First-principles data

1. BaSr2CaSe4 in P2/m, -1% uniaxial strain along [100]: PET-OMAD-S+D3(BJ) (machine-learned potential) (remark: without LO-TO splitting) highest Γ-point phonon frequency 192 cm⁻¹
2. In2GaNAs2 in P3m1: DFT-HSE06 (remark: without LO-TO splitting) highest Γ-point phonon frequency 580 cm⁻¹
3. Pd2PtAl in No. 123: PET-OMAD-S (machine-learned potential) (remark: without LO-TO splitting) highest Γ-point phonon frequency 335 cm⁻¹
4. MoFe2ScN in P4/mmm: DFT-r2SCAN (remark: not the ground state; without LO-TO splitting) highest Γ-point phonon frequency 526 cm⁻¹
5. PbCdZn6Se8 in No. 111: PET-OMat-S (machine-learned potential) (remark: without LO-TO splitting) highest Γ-point phonon frequency 208 cm⁻¹
6. In6WO12 in No. 148, -2.4% uniaxial deformation along [0001]: DFT-r2SCAN (remark: without LO-TO splitting) highest Γ-point phonon frequency 838 cm⁻¹
7. γ′-tetracobalt nitride, ε = +2% along [111], all other strain components zero: DFT-r2SCAN (remark: without LO-TO splitting) highest Γ-point phonon frequency 647 cm⁻¹
8. ScZr2Al in P4/mmm: optPBE-vdW (remark: without LO-TO splitting) highest Γ-point phonon frequency 235 cm⁻¹
9. In2Al2AsBi3 in P3m1, on the lattice of In2Al2AsSb3: DFT-PBEsol (remark: without LO-TO splitting) highest Γ-point phonon frequency 354 cm⁻¹
10. In4AlP5 in I-4: PET-OMat-S (machine-learned potential) (remark: without LO-TO splitting) highest Γ-point phonon frequency 397 cm⁻¹
11. Mo2IrZn in No. 123: SevenNet-0 (machine-learned potential) (remark: without LO-TO splitting) highest Γ-point phonon frequency 184 cm⁻¹
12. YRhPtZn in F-43m: SevenNet-0 (machine-learned potential) (remark: without LO-TO splitting) highest Γ-point phonon frequency 152 cm⁻¹
13. In2Al2As3Sb in No. 25: DFT-PBEsol (remark: without LO-TO splitting) highest Γ-point phonon frequency 345 cm⁻¹
14. NaLuPo2 in No. 166: DFT-PBEsol (remark: without LO-TO splitting) highest Γ-point phonon frequency 148 cm⁻¹
15. 1T-hafnium(IV) sulfide in No. 164: rev-vdW-DF2 (remark: without LO-TO splitting) highest Γ-point phonon frequency 328 cm⁻¹ [measured: highest zone-centre phonon = 340.2 cm⁻¹ (1T, 300 K, Raman scattering)]
16. Cu2MnSiSe4 in No. 121: DFT-PBEsol (remark: without LO-TO splitting) highest Γ-point phonon frequency 390 cm⁻¹
17. In2Al2PBi3 in No. 156: DFT-PBEsol (remark: without LO-TO splitting) highest Γ-point phonon frequency 393 cm⁻¹
18. purple plague (gold dialuminide), -0.5% (111) biaxial strain: EAM (force field) (remark: without LO-TO splitting) highest Γ-point phonon frequency 195 cm⁻¹
19. α-cristobalite silicon(IV) oxide: DFT-PBEsol (remark: without LO-TO splitting) highest Γ-point phonon frequency 1184 cm⁻¹ [measured: highest zone-centre phonon = 1196 cm⁻¹ (powder, infrared spectroscopy)]
20. L12 FePd3: DFT-r2SCAN (remark: without LO-TO splitting) highest Γ-point phonon frequency 218 cm⁻¹
21. Sr2AlO3H in No. 107, pressurized to 12 GPa: DFT-PBEsol (remark: without LO-TO splitting) highest Γ-point phonon frequency 1078 cm⁻¹
22. BNbO4 in F-43m: r²SCAN+D3(BJ)-ATM (remark: without LO-TO splitting) highest Γ-point phonon frequency 1139 cm⁻¹
23. CuSiO3 (copper(II) metasilicate) in No. 51: r²SCAN+D3(BJ) (remark: not the ground state; without LO-TO splitting) highest Γ-point phonon frequency 1093 cm⁻¹
24. Al4PAs3 in No. 121: DFT-PBEsol (remark: without LO-TO splitting) highest Γ-point phonon frequency 403 cm⁻¹
25. Zn2STe in No. 160: DFT-r2SCAN (remark: without LO-TO splitting) highest Γ-point phonon frequency 326 cm⁻¹
26. BaPt2Al2 in No. 139: DFT-PBEsol (remark: without LO-TO splitting) highest Γ-point phonon frequency 297 cm⁻¹
27. Ba3In2As3P in No. 5, pressurized to 1 GPa: DFT-HSE06 (remark: without LO-TO splitting) highest Γ-point phonon frequency 308 cm⁻¹
28. TaNiGa in No. 216, +2% biaxial strain in (001), no Poisson relaxation: PET-OMat-S (machine-learned potential) (remark: without LO-TO splitting) highest Γ-point phonon frequency 248 cm⁻¹
29. zinc blende beryllium monosulfide in No. 216, -2% uniaxial deformation along [110]: DFT-PBEsol (remark: without LO-TO splitting) highest Γ-point phonon frequency 591 cm⁻¹
30. SrGeF6 (strontium hexafluorogermanate) in No. 225: DFT-HSE06 (remark: without LO-TO splitting) highest Γ-point phonon frequency 660 cm⁻¹
31. Sc3NiAl3Si2 in P-62m: DFT-PBEsol (remark: without LO-TO splitting) highest Γ-point phonon frequency 383 cm⁻¹
32. WPt8 in No. 139: GFN1-xTB (tight binding) (remark: without LO-TO splitting) highest Γ-point phonon frequency 150 cm⁻¹